We ran GGA-PBE on AlCu (space group Pm-3m) (at 6 GPa) and found that its density of states within about 0.2 eV of the Fermi energy is 0.317 states/eV per atom.
We ran GGA-PBEsol on Ru2PtNi (space group P2/m) (at 12 GPa) and found that its density of states within about 0.2 eV of the Fermi energy is 1.459 states/eV per atom and its mean Fermi speed is 3.136 10⁵ m/s.
When ordered K0.5Li0.5TaS3 (space group Cmmm) is calculated with GGA-PBEsol, the density of states within about 0.2 eV of the Fermi energy is 0.215 states/eV per atom.
We ran r2SCAN meta-GGA on AlTaCSi (space group R3m) and found that its density of states within about 0.2 eV of the Fermi energy is 0.244 states/eV per atom and its mean Fermi speed is 6.762 10⁵ m/s.
When an ultrathin sheet of MoTaSeTe3 is calculated with MS2, the density of states within about 0.2 eV of the Fermi energy is 0.696 states/eV per atom.
When PtVSSe3 (space group P3m1) is calculated with PBE+D3(BJ), the density of states within about 0.2 eV of the Fermi energy is 0.463 states/eV per atom, the spin polarisation in the vicinity of the Fermi level is 76.40 % and the largest single-site spin moment (m_max) is 1.387 μB.
When VZrHfN3 (space group P3m1) (+4.5% shear strain between [11-20] and [0001]) is calculated with GGA-PBEsol (remark: doubtful), the density of states within about 0.2 eV of the Fermi energy is 0.505 states/eV per atom.
We ran r2SCAN meta-GGA on Al2NiTi (space group Fm-3m) and found that its density of states within about 0.2 eV of the Fermi energy is 0.637 states/eV per atom, its mean Fermi speed is 3.202 10⁵ m/s, its spin polarisation in the vicinity of the Fermi level is 47.94 % and its largest single-site spin moment (m_max) is 1.187 μB.
When ZnAgMg2 (space group Fm-3m) is calculated with RPBE, the density of states within about 0.2 eV of the Fermi energy is 0.283 states/eV per atom and the mean Fermi speed is 12.44 10⁵ m/s.
When IrRh2Co3 (space group Cm) (+4.5% shear strain between [010] and [001]) is calculated with DFT-LDA, the density of states within about 0.2 eV of the Fermi energy is 1.413 states/eV per atom, the spin polarisation in the vicinity of the Fermi level is 9.88 % and the largest single-site spin moment (m_max) is 1.512 μB.
When monoclinic WP2 (+2.4% uniaxial strain along [001]) is calculated with r2SCAN meta-GGA, the density of states within about 0.2 eV of the Fermi energy is 0.235 states/eV per atom, the energy relative to the unstrained structure is 8.165 meV/atom and the σ (uniaxial, tension positive) is 7.544 GPa.
We ran GGA-PBEsol on Hg2AsF (space group R-3m) (at 10 GPa) and found that its density of states within about 0.2 eV of the Fermi energy is 0.255 states/eV per atom and its mean Fermi speed is 6.936 10⁵ m/s.
We ran rVV10 on PtSnSe4 (space group P-3m1) (-1% biaxial strain in the (0001) plane) and found that its density of states within about 0.2 eV of the Fermi energy is 0.165 states/eV per atom, its energy relative to the unstrained structure is 1.728 meV/atom and its mean biaxial stress (tension positive) is -1.187 GPa.
When WVGe2Si2 (space group P4/mmm) (-2% biaxial strain in the (001) plane) is calculated with optB88-vdW, the density of states within about 0.2 eV of the Fermi energy is 0.353 states/eV per atom, the energy relative to the unstrained structure is 13.01 meV/atom and the mean biaxial stress (tension positive) is -7.362 GPa.
We ran GGA-PBEsol on TaGeSi (space group I4mm) and found that its density of states within about 0.2 eV of the Fermi energy is 0.284 states/eV per atom and its mean Fermi speed is 7.624 10⁵ m/s.
When RuCo5 (space group P2/m) (-1% uniaxial strain along [010]) is calculated with revPBE, the density of states within about 0.2 eV of the Fermi energy is 1.337 states/eV per atom, the spin polarisation in the vicinity of the Fermi level is -47.52 % and the largest single-site spin moment (m_max) is 1.814 μB.
When Ru2YP2 (space group I4/mmm) (+2% uniaxial strain along [001], other dimensions held) is calculated with r2SCAN+SOC, the density of states within about 0.2 eV of the Fermi energy is 0.345 states/eV per atom, the energy relative to the unstrained structure is 4.087 meV/atom and the σ (uniaxial, tension positive) is 4.023 GPa.
When ReNbTe4 (space group P-6m2) is calculated with GGA-PBE, the density of states within about 0.2 eV of the Fermi energy is 0.810 states/eV per atom.
We ran GGA-PBEsol on TiTa (space group Cmmm) (-1.2% uniaxial strain along [100]) and found that its density of states within about 0.2 eV of the Fermi energy is 1.790 states/eV per atom and its mean Fermi speed is 3.495 10⁵ m/s.
We ran revPBE on ordered Ta0.5Nb0.5SF2 (space group P4/mmm) (-3% uniaxial strain along [100]) and found that its density of states within about 0.2 eV of the Fermi energy is 0.417 states/eV per atom.
We ran r2SCAN meta-GGA on bcc Ag (remark: doubtful) and found that its density of states within about 0.2 eV of the Fermi energy is 0.270 states/eV per atom.
We ran r2SCAN+rVV10 on Sn (space group P6_3/mmc) and found that its density of states within about 0.2 eV of the Fermi energy is 0.025 states/eV per atom.
When AgRu (space group P4/mmm) is calculated with GGA-PBE, the density of states within about 0.2 eV of the Fermi energy is 1.454 states/eV per atom and the mean Fermi speed is 3.574 10⁵ m/s.
When a sheet of PdTaNbS6 (+1% biaxial strain in its plane) is calculated with optB86b-vdW, the density of states within about 0.2 eV of the Fermi energy is 0.167 states/eV per atom.
When Rh3MnB2C2 (space group P-6m2) (-2.4% uniaxial strain along [0001]) is calculated with r2SCAN meta-GGA, the density of states within about 0.2 eV of the Fermi energy is 0.256 states/eV per atom.
We ran rSCAN on ordered Hf0.4Ti0.6N (space group C2/m) (+2.25% uniaxial strain along [001]) and found that its density of states within about 0.2 eV of the Fermi energy is 0.383 states/eV per atom.
We ran GGA-PBE on L10 FeNi (started as Cmmm) and found that its density of states within about 0.2 eV of the Fermi energy is 0.620 states/eV per atom, its mean Fermi speed is 4.704 10⁵ m/s, its spin polarisation in the vicinity of the Fermi level is -28.61 % and its largest single-site spin moment (m_max) is 2.561 μB. In the lab, FeNi (alloy, Fm-3m) shows an ordered moment of 2.6 μB (for Fe, neutron diffuse scattering).
When InTi2S3 (space group P-3m1) is calculated with GGA-PBE, the density of states within about 0.2 eV of the Fermi energy is 0.574 states/eV per atom.
When HfVRe (space group Imma) (+4.5% shear strain between [001] and [100]) is calculated with GGA-PBEsol, the density of states within about 0.2 eV of the Fermi energy is 0.517 states/eV per atom, the energy relative to the unstrained structure is 10.90 meV/atom and the shear stress is 4.790 GPa.
When CoNiB2 (space group Amm2) (+1.5% biaxial strain in the (001) plane) is calculated with BLYP, the density of states within about 0.2 eV of the Fermi energy is 0.524 states/eV per atom and the mean Fermi speed is 3.283 10⁵ m/s.
When NiPtV (space group Imm2) is calculated with DFT-LDA, the density of states within about 0.2 eV of the Fermi energy is 0.767 states/eV per atom and the mean Fermi speed is 3.728 10⁵ m/s.
We ran DFT-LDA on HfZrSiGe (space group Pm) (+2% biaxial strain in the (001) plane, other dimensions held) and found that its density of states within about 0.2 eV of the Fermi energy is 0.328 states/eV per atom.